Calculated properties

- C10H6As4O4 (Fmmm, orthorhombic): rVV10 V/N 14.9 Å³ per atom
- C12H12N2Te2 (P-1, triclinic): HSE06+D3(BJ) V/N 11.2 Å³ per atom [lab value: volume 11.63 Å³/atom (93 K, diffraction)]
- CsLiZnF6 (P-31c): DFT (PBEsol) V/N 16.1 Å³ per atom
- CuFeSb (P4/nmm): r2SCAN meta-GGA V/N 15.9 Å³ per atom
- vacancy-ordered double perovskite Rb2PtCl6 (Fm-3m), +1% biaxial strain in the (001) plane: r2SCAN meta-GGA V/N 28.0 Å³ per atom [lab value: unstrained Rb2PtCl6 (Fm-3m): volume 26.81 Å³/atom (diffraction)]
- RuPt (P4/mmm, tetragonal): DFT-LDA V/N 13.8 Å³ per atom
- Au8Zn2Cd (C2/m, monoclinic): DFT (PBEsol) V/N 16.6 Å³ per atom
- TlOI (Pmmn, orthorhombic): HSE06+D3(BJ) V/N 24.6 Å³ per atom
- Hf3SiO8 (I-42m, tetragonal): MACE-MPA-0 (machine-learned potential) V/N 10.7 Å³ per atom
- Ba4Co4SiGe3 (I4mm), -0.5% biaxial strain in the (001) plane: DFT (PBEsol) V/N 25.5 Å³ per atom
- Ni3PdPt4Pb4 (I4mm, tetragonal), -1.5% (100) biaxial strain: DFT (PBEsol) V/N 17.2 Å³ per atom
- ordered SnS0.4Se0.2Te0.4 (R-3m, rhombohedral): r2SCAN meta-GGA V/N 28.0 Å³ per atom
- ordered IrRhZnAl0.75In0.25 (P-42m, tetragonal): r2SCAN meta-GGA V/N 13.8 Å³ per atom
- C10H10O2S2 (C2/c, monoclinic), +0.75% (010) biaxial strain: r²SCAN+D3(BJ) V/N 10.3 Å³ per atom [lab value: unstrained C10H10O2S2 (C2/c): volume 10.54 Å³/atom (153 K, diffraction)]
- monoclinic yttrium oxide, +1.5% (010) biaxial strain: r2SCAN meta-GGA V/N 14.0 Å³ per atom [lab value: unstrained Y2O3 (Ia-3): volume 15.07 Å³/atom (298 K, diffraction)]
- Al2Te3 (Imm2): DFT (PBEsol) V/N 31.3 Å³ per atom
- LaZnGa (Ima2, orthorhombic): DFT (PBEsol) V/N 21.6 Å³ per atom
- Au2CuZn (P4/mmm, tetragonal): GAM V/N 16.2 Å³ per atom
- RuCo5 (P-62m): DFT (PBEsol) V/N 10.7 Å³ per atom
- RuCoIr6 (P4/mmm, tetragonal): MACE-MPA-0 (machine-learned potential) V/N 14.0 Å³ per atom
- Ba2Rh2Zn (R-3m, rhombohedral): mBEEF V/N 33.5 Å³ per atom
- sodium oxide (Fd-3m, cubic), -2% (111) biaxial strain: HSE06 hybrid DFT V/N 40.0 Å³ per atom [lab value: unstrained Na2O (Fm-3m): volume 14.25 Å³/atom (diffraction)]
- C8H6N2O2Te4 (P-1, triclinic), +3% (010) biaxial strain: r²SCAN+D3(BJ) V/N 15.2 Å³ per atom
- ordered CsCuCdSe1.5S0.5 (Cm, monoclinic), +0.75% [100] uniaxial strain: r2SCAN meta-GGA V/N 29.5 Å³ per atom
- δ-NbNi3: DFT (PBEsol) V/N 11.9 Å³ per atom [lab value: volume 12.32 Å³/atom (diffraction)]
- Ni8CuAu3 (P-6m2, hexagonal): optPBE-vdW V/N 13.3 Å³ per atom
- Fe5Ge (P-3m1): DFT (PBEsol) V/N 11.3 Å³ per atom
- arsenic triselenide (C2/m, monoclinic), -1% [010] uniaxial strain: HSE06+D3 V/N 24.1 Å³ per atom [lab value: unstrained As2Se3 (C2/m): volume 23.13 Å³/atom (diffraction)]
- Cd5HgS5Te (P3m1): Stillinger-Weber (force field) V/N 26.2 Å³ per atom
- ordered In0.5Ga0.5N (R-3m, rhombohedral): HSE06 hybrid DFT V/N 10.9 Å³ per atom
- GaAlNAs (Pmm2, orthorhombic): DFT-LDA V/N 15.8 Å³ per atom
- Ba2CoCuN2 (Pmmm, orthorhombic): DFT (PBEsol) V/N 18.4 Å³ per atom